Simulation summary

| crystal | space group | lab value | theory | result |
|---|---|---|---|---|
| YMgCu4 | #216 | - | the RPA on formation and cohesion (on r²SCAN's orbitals) | cohesive energy E_coh from ACFDT-RPA 3.34 eV atom⁻¹; RPA-calculated E_form -0.226 eV atom⁻¹ |
| CrTiTe4 | #12 | - | the RPA on formation and cohesion (on r²SCAN's orbitals) | cohesive energy E_coh from ACFDT-RPA 3.37 eV atom⁻¹ |
| Mn7Fe | #229 | - | the RPA on formation and cohesion (on r²SCAN's orbitals) | cohesive energy E_coh from ACFDT-RPA 2.59 eV atom⁻¹ |
| Pt2Bi3 | #194 | - | the RPA on formation and cohesion (on r²SCAN's orbitals) | cohesive energy E_coh from ACFDT-RPA 3.96 eV atom⁻¹; RPA-calculated E_form -0.22 eV atom⁻¹ |
| Sc3Sb2S | #164 | - | the RPA on formation and cohesion (on r²SCAN's orbitals) | cohesive energy E_coh from ACFDT-RPA 4.68 eV atom⁻¹; RPA-calculated E_form -1.34 eV atom⁻¹ |
| rock salt yttrium bismuthide | #225 | formation enthalpy -44 kcal/mol (NaCl type) | the RPA on formation and cohesion (on r²SCAN's orbitals) | cohesive energy E_coh from ACFDT-RPA 4.50 eV atom⁻¹; RPA-calculated E_form -1.10 eV atom⁻¹ |
| BaSrMgAs2 | #36 | - | the RPA on formation and cohesion (on r²SCAN's orbitals) | cohesive energy E_coh from ACFDT-RPA 3.33 eV atom⁻¹; RPA-calculated E_form -1.26 eV atom⁻¹ |
| barium hexafluorostannate | #148 | - | the RPA on formation and cohesion (on r²SCAN's orbitals) | cohesive energy E_coh from ACFDT-RPA 4.47 eV atom⁻¹ |
| Sr2Ca2Sb2O | #139 | - | the RPA on formation and cohesion (on r²SCAN's orbitals) | cohesive energy E_coh from ACFDT-RPA 3.88 eV atom⁻¹; RPA-calculated E_form -1.87 eV atom⁻¹ |
| kagome iron monostannide | #191 | - | the RPA on formation and cohesion (on r²SCAN's orbitals) | cohesive energy E_coh from ACFDT-RPA 3.80 eV atom⁻¹ |
| Sr2Mg(CO3)3 | P31c | - | the RPA on formation and cohesion (on r²SCAN's orbitals) | cohesive energy E_coh from ACFDT-RPA 5.55 eV atom⁻¹; RPA-calculated E_form -2.36 eV atom⁻¹ |
| Co2ZrAl | Fm-3m | - | the RPA on formation and cohesion (on r²SCAN's orbitals) | cohesive energy E_coh from ACFDT-RPA 4.81 eV atom⁻¹ |
| SrP3 | #12 | - | the RPA on formation and cohesion (on r²SCAN's orbitals) | cohesive energy E_coh from ACFDT-RPA 3.65 eV atom⁻¹; RPA-calculated E_form -0.76 eV atom⁻¹ |
| rock salt hafnium nitride | - | cohesive energy 8.03 eV per atom (NaCl type), formation enthalpy -374 kJ/mol (298 K) | the RPA on formation and cohesion (on r²SCAN's orbitals) | cohesive energy E_coh from ACFDT-RPA 7.33 eV atom⁻¹; RPA-calculated E_form -1.768 eV atom⁻¹ |
| SrPdSn3 | #107 | - | the RPA on formation and cohesion (on r²SCAN's orbitals) | cohesive energy E_coh from ACFDT-RPA 3.62 eV atom⁻¹ |
| α-Ga4GeO8 | C2/m | - | the RPA on formation and cohesion (on r²SCAN's orbitals) | cohesive energy E_coh from ACFDT-RPA 4.73 eV atom⁻¹; RPA-calculated E_form -2.08 eV atom⁻¹ |
| aluminum antimonate | #65 | - | the RPA on formation and cohesion (on r²SCAN's orbitals) | cohesive energy E_coh from ACFDT-RPA 4.99 eV atom⁻¹; RPA-calculated E_form -2.36 eV atom⁻¹ |
| Ba6N3Br2F | #164 | - | the RPA on formation and cohesion (on r²SCAN's orbitals) | cohesive energy E_coh from ACFDT-RPA 3.92 eV atom⁻¹; RPA-calculated E_form -1.58 eV atom⁻¹ |
| Ti6CN2 | #12 | - | the RPA on formation and cohesion (on r²SCAN's orbitals) | cohesive energy E_coh from ACFDT-RPA 6.00 eV atom⁻¹ |
| AgAu3In | #11 | - | the RPA on formation and cohesion (on r²SCAN's orbitals) | cohesive energy E_coh from ACFDT-RPA 3.11 eV atom⁻¹ |
| HfMnNi4 | F-43m | - | the RPA on formation and cohesion (on r²SCAN's orbitals) | cohesive energy E_coh from ACFDT-RPA 4.67 eV atom⁻¹ |
| Fe3Co4Si | I4/mmm | - | the RPA on formation and cohesion (on r²SCAN's orbitals) | cohesive energy E_coh from ACFDT-RPA 4.44 eV atom⁻¹ |
| titanium disulfide | #164 | cohesive energy 326.2 kcal/mol, or 4.715 eV per atom (CdI2 type) | the RPA on formation and cohesion (on r²SCAN's orbitals) | cohesive energy E_coh from ACFDT-RPA 4.75 eV atom⁻¹ |
| Sc3In5 | #65 | - | the RPA on formation and cohesion (on r²SCAN's orbitals) | cohesive energy E_coh from ACFDT-RPA 3.42 eV atom⁻¹ |